First-principles data

monoclinic AlInSi2S6 in Cm, No. 8 | MACE-MPA-0+D3(BJ) (machine-learned potential) (remark: without LO-TO splitting) | highest Γ-point phonon frequency: 500 cm^-1
Rh3Hg2Sb in P-3m1 | PBEsol (remark: without LO-TO splitting) | highest Γ-point phonon frequency: 178 cm^-1
tetragonal AuInSn2 in P4/mmm, No. 123 | r2SCAN (remark: without LO-TO splitting) | highest Γ-point phonon frequency: 102 cm^-1
Pb2Sn2S3Se in R-3m, -3% uniaxial strain along [0001] | r2SCAN (remark: without LO-TO splitting) | highest Γ-point phonon frequency: 233 cm^-1
δ′-NbN in P63/mmc | PBEsol (remark: without LO-TO splitting) | highest Γ-point phonon frequency: 661 cm^-1
orthorhombic Al3BP3As in Pmm2, No. 25 | r2SCAN+D3(BJ)-ATM (remark: without LO-TO splitting) | highest Γ-point phonon frequency: 642 cm^-1
orthorhombic Cu5As in Cmmm, No. 65, fixed Fe5As cell | PBEsol (remark: without LO-TO splitting) | highest Γ-point phonon frequency: 281 cm^-1
orthorhombic MgVO3 in Cmcm, No. 63, -3% uniaxial strain parallel to [001] | r2SCAN (remark: without LO-TO splitting) | highest Γ-point phonon frequency: 993 cm^-1
Cd2Sn3O8 in C2/m | r2SCAN (remark: without LO-TO splitting) | highest Γ-point phonon frequency: 654 cm^-1
orthorhombic MoCo2 in Immm, No. 71, +2% biaxial strain parallel to (001) | PBEsol (remark: without LO-TO splitting) | highest Γ-point phonon frequency: 240 cm^-1
orthorhombic nitrous oxide (N2O) in Pnma, No. 62 | PET-OMAD-S+D3(BJ) (machine-learned potential) (remark: without LO-TO splitting) | highest Γ-point phonon frequency: 2336 cm^-1
tetragonal TaPt in P4/nmm, No. 129, +3% biaxial strain parallel to (100) | PBEsol (remark: without LO-TO splitting) | highest Γ-point phonon frequency: 178 cm^-1
Sc2C in P-3m1, -0.5% biaxial strain in the (0001) plane | r2SCAN (remark: without LO-TO splitting) | highest Γ-point phonon frequency: 483 cm^-1
rhombohedral W2NiAl3 in R-3m, No. 166, -3% uniaxial strain parallel to [0001] | PBEsol (remark: without LO-TO splitting) | highest Γ-point phonon frequency: 593 cm^-1
monoclinic In10PN in P2/m, No. 10 | PET-OMAD-S (machine-learned potential) (remark: doubtful: the cells may differ in a second way, such as a distortion that only some of them made, so their differences needn't come from the stated change; without LO-TO splitting) | highest Γ-point phonon frequency: 314 cm^-1
trigonal BaCaAu2Sb2 in P-3m1, No. 164 | PBEsol (remark: without LO-TO splitting) | highest Γ-point phonon frequency: 185 cm^-1
tetragonal PdPtAgZn in I4/mmm, No. 139 | PBEsol (remark: without LO-TO splitting) | highest Γ-point phonon frequency: 223 cm^-1
hexagonal BaCdCO3F2 in P6_3/m, No. 176, fixed BaZnCO3F2 cell | PBEsol (remark: without LO-TO splitting) | highest Γ-point phonon frequency: 1480 cm^-1
monoclinic Sn2TaSe4Te2 in C2/m, No. 12, +1% biaxial strain parallel to (001) | rVV10 (remark: without LO-TO splitting) | highest Γ-point phonon frequency: 192 cm^-1
Co3Ga2B2 in Cmmm | PBEsol (remark: without LO-TO splitting) | highest Γ-point phonon frequency: 879 cm^-1
rhombohedral zinc zirconate (ZnZrO3) in R-3, No. 148 | SevenNet-0 (machine-learned potential) (remark: without LO-TO splitting) | highest Γ-point phonon frequency: 625 cm^-1
TiCo2Ni in P4/mmm | PBEsol (remark: without LO-TO splitting) | highest Γ-point phonon frequency: 287 cm^-1
rhombohedral In5NP2As2 in R3m, No. 160, pressure: 1 GPa | PBEsol (remark: without LO-TO splitting) | highest Γ-point phonon frequency: 500 cm^-1
LaPtNiZn in R3m | r2SCAN (remark: doubtful: differences from other cells or methods may come from unequal k-meshes, smearings or other settings; without LO-TO splitting) | highest Γ-point phonon frequency: 225 cm^-1
tetragonal VNbWC3 in I4mm, No. 107, +1.5% uniaxial strain parallel to [100] | PET-MAD-S 1.6 (machine-learned potential) (remark: without LO-TO splitting) | highest Γ-point phonon frequency: 724 cm^-1
trigonal B3PAsSb in P3m1, No. 156, pressure: 2 GPa | PET-MAD-S 1.6 (machine-learned potential) (remark: without LO-TO splitting) | highest Γ-point phonon frequency: 803 cm^-1
Hf3ZrCN3 in P3m1 | PET-OMat-S (machine-learned potential) (remark: without LO-TO splitting) | highest Γ-point phonon frequency: 674 cm^-1
trigonal cadmium oxide (CdO) in P3m1, No. 156 | PET-OMat-S (machine-learned potential) (remark: without LO-TO splitting) | highest Γ-point phonon frequency: 435 cm^-1 [experiment: CdO (rocksalt, Fm-3m): highest zone-centre phonon = 262 cm⁻¹ (infrared measurements)]
La2O2Se in P-3m1, at 1 GPa | PBEsol (remark: without LO-TO splitting) | highest Γ-point phonon frequency: 389 cm^-1
monoclinic SnGe5S2Te4 in Cm, No. 8, +1% uniaxial strain parallel to [100] | PET-MAD-S 1.6 (machine-learned potential) (remark: without LO-TO splitting) | highest Γ-point phonon frequency: 224 cm^-1
orthorhombic ScGaAl2N4 in Cmmm, No. 65, +1.5% uniaxial strain parallel to [100] | PET-OMAD-S (machine-learned potential) (remark: without LO-TO splitting) | highest Γ-point phonon frequency: 733 cm^-1
tetragonal Ta2Si3C4Ge in I-4m2, No. 119, -4.5% biaxial strain parallel to (110) | PBEsol (remark: without LO-TO splitting) | highest Γ-point phonon frequency: 793 cm^-1